[r²SCAN+D3(BJ)] BiSbS3 (space group C2/m): mean atomic volume = 25.4 Å³/atom
[r²SCAN] antiperovskite Sr3GeO (space group Pnma): mean atomic volume = 25.9 Å³/atom [expt.: volume 25.73 Å³/atom (diffraction)]
[r²SCAN] UIr2Si2 (space group P4/nmm) (remark: not the ground state; doubtful): mean atomic volume = 16.8 Å³/atom [expt.: volume 16.25 Å³/atom (diffraction)]
[r²SCAN] CsMgP (space group P4/nmm): mean atomic volume = 29.2 Å³/atom
[r²SCAN] PtZn3 (space group I4/mmm): mean atomic volume = 13.9 Å³/atom
[r²SCAN+D3(BJ)] TaHf2S4TeSe (space group Cm): mean atomic volume = 23.3 Å³/atom
[PET-OMat-S+D3(BJ) (machine-learned potential)] SnSSe (space group P2/m): mean atomic volume = 24.3 Å³/atom
[r²SCAN] Fr2AsOF5 (space group I4mm): mean atomic volume = 21.8 Å³/atom
[rVV10] HfVSe4 (space group P21/m): mean atomic volume = 23.4 Å³/atom
[r²SCAN] Zr3Fe2Cu (space group P4/mmm): mean atomic volume = 16.2 Å³/atom
[mBEEF] ScHfPd6 (space group P4/mmm): mean atomic volume = 15.5 Å³/atom
[SevenNet-l3i5 (machine-learned potential)] ZrTi2PdNi3P4 (space group Pm): mean atomic volume = 14.3 Å³/atom
[r²SCAN] Ba2SnBi2 (space group C2/m): mean atomic volume = 40.1 Å³/atom
[PBEsol] LaRu2P2 (space group I4/mmm): mean atomic volume = 17.1 Å³/atom
[r²SCAN] Fe3Co3Pt (space group I4mm): mean atomic volume = 12.1 Å³/atom
[PBEsol] Ga4NbVP2O16 (space group I-4): mean atomic volume = 17.6 Å³/atom